Simulation summary

[r2SCAN meta-GGA] europium(III) phosphate in I4₁/amd, no. 141: density = 5.40 g/cm³, energy above competing phases = -116 meV/atom, cohesive energy = 5.79 eV/atom
[HSE06 hybrid DFT] Ga₂Ge₃Ru₃ in P-4n2, no. 118: calculated least direct gap = 0.91 eV
[r2SCAN meta-GGA] LiMn2BO4 in I-42m: density = 4.00 g/cm³, energy above competing phases = 61 meV/atom, cohesive energy = 5.38 eV/atom
[HSE06 hybrid DFT] Cs₃F₉Sb₂ in P-3m1, no. 164: calculated least direct gap = 4.06 eV
[r2SCAN meta-GGA] BeNbSi in P4/nmm, no. 129: bulk modulus = 171 GPa
[r2SCAN meta-GGA] Lu₂Ni₂Sn in Immm, no. 71: calculated band gap = 0.00 eV
[r2SCAN meta-GGA] Cu₃EuO₄ in Pm-3n, no. 223: largest atomic moment = 6.20 μB, magnetisation = 0.00 T, size of the spin polarisation at Fermi level = 0.0 %, lead of parallel spins over the best other order = -102 meV per magnetic atom
[r2SCAN meta-GGA] FeNbScSi₂ in C2/m, no. 12: volume = 15.1 Å³ per atom
[r2SCAN meta-GGA] HfSSi in P4/nmm, no. 129: volume = 16.6 Å³ per atom; vs measured: volume 16.52 Å³/atom (diffraction)
[HSE06 hybrid DFT] K3AlZrBr10 in P1: calculated band gap = 3.85 eV
[r2SCAN+rVV10] Cl₂K in I4/mmm, no. 139: volume = 30.5 Å³ per atom
[r2SCAN+U] Na₄NiO₆Ta in C2, no. 5: formation energy = -2.13 eV per atom
[diffusion Monte Carlo on cohesion (with LDA's fixed nodes)] Mg3SbN in Pm-3m: cohesive energy by diffusion Monte Carlo = 3.10 eV per atom
[r2SCAN meta-GGA] Ga₂IrY in Cmcm, no. 63: formation energy = -0.83 eV per atom
[r2SCAN meta-GGA] La₃N₅Re in I4/mcm, no. 140: magnetic moment = 0.00 μB per atom
[r2SCAN+rVV10] yttrium(III) iodide in P6₃/mcm, no. 193: magnetic moment = 0.00 μB per atom
[r2SCAN+rVV10] beryllium carbonate in P6₃/m, no. 176: volume = 10.1 Å³ per atom
[DD-r2SCANH] Be₂MgP₂ in P-3m1, no. 164: excess of the least direct gap over the band gap by DD-r2SCANH = 2.14 eV
[DFT (PBE)] Al₂EuO₆Y in Pmc2₁, no. 26: shear modulus = 108.8 GPa, Young's modulus = 273 GPa
[HSE06 hybrid DFT] CsF₆MgSb in F-43m, no. 216: magnetic moment = 0.00 μB per atom
[r2SCAN meta-GGA] CrN₆ReTh₂ in Fm-3m, no. 225: volume = 11.7 Å³ per atom
[r2SCAN+rVV10] BrGdI₂ in C2/m, no. 12: calculated band gap = 2.53 eV
[DFT (PBE)] O₂RbSc in P6₃/mmc, no. 194: calculated band gap = 3.49 eV
[r2SCAN meta-GGA] GeMn₂Rh₃ in P-3m1, no. 164: largest atomic moment = 3.87 μB, magnetisation = 1.29 T, size of the spin polarisation at Fermi level = 46 %, lead of parallel spins over the best other order = 37 meV per magnetic atom